Calculated properties

With r2SCAN+rVV10, we obtain for orthorhombic ZnAl₂GeSe₆ (Pna2₁, orthorhombic) a cell volume per atom of 24.7 Å^3/atom.
Calculations on Ca4Ti3VN8 (P4mm) with r2SCAN meta-GGA yield a cell volume per atom of 13.2 Å^3/atom.
With r2SCAN meta-GGA, we obtain for monoclinic Ca₂La₇Ni₃N₉ (C2/m, monoclinic) a cell volume per atom of 17.2 Å^3/atom.
Calculations on monoclinic CoGaB (P2/c, monoclinic) with r2SCAN meta-GGA yield a cell volume per atom of 11.1 Å^3/atom.
With r2SCAN meta-GGA, we obtain for orthorhombic Co₂Si₃O₈ (I2₁2₁2₁, orthorhombic) a cell volume per atom of 12.8 Å^3/atom.
With r2SCAN+U, we obtain for cubic NdCu₃Fe₄O₁₂ (Im3̄, cubic) a cell volume per atom of 10.1 Å^3/atom. As measured, it has a volume of 9.92 Å³/atom (300 K, diffraction).
With r2SCAN+rVV10, we obtain for Bi2IrTe5 (P21/m) a cell volume per atom of 32.8 Å^3/atom.
Calculations on tetragonal NbV₃O₄ (P4mm, tetragonal) with HSE06 hybrid DFT yield a cell volume per atom of 10.3 Å^3/atom.
Calculations on Co3Pt (P4/mmm) with r2SCAN meta-GGA yield a cell volume per atom of 12.2 Å^3/atom.
Calculations on rhombohedral Cu₂WReO₆ (R3̄, rhombohedral) with r2SCAN+U yield a cell volume per atom of 10.7 Å^3/atom.
With r2SCAN+rVV10, we obtain for monoclinic zirconium(IV) carbonate (P2₁/c, monoclinic) a cell volume per atom of 12.2 Å^3/atom.
With r2SCAN meta-GGA, we obtain for LaNbO (P21/m) a cell volume per atom of 17.8 Å^3/atom.
Calculations on hexagonal Cu₅Si₂ (P6₃cm, hexagonal) with r2SCAN meta-GGA yield a cell volume per atom of 12.1 Å^3/atom.
Calculations on orthorhombic Ba₂LaGaS₅ (Pbcm, orthorhombic) with r2SCAN meta-GGA yield a cell volume per atom of 26.0 Å^3/atom.
Calculations on hexagonal Cm₆NiSi₂ (P6̄2m, hexagonal) with r2SCAN meta-GGA yield a cell volume per atom of 25.1 Å^3/atom.
With HSE06 hybrid DFT, we obtain for monoclinic CuCdO₂ (P2/c, monoclinic) a cell volume per atom of 11.7 Å^3/atom.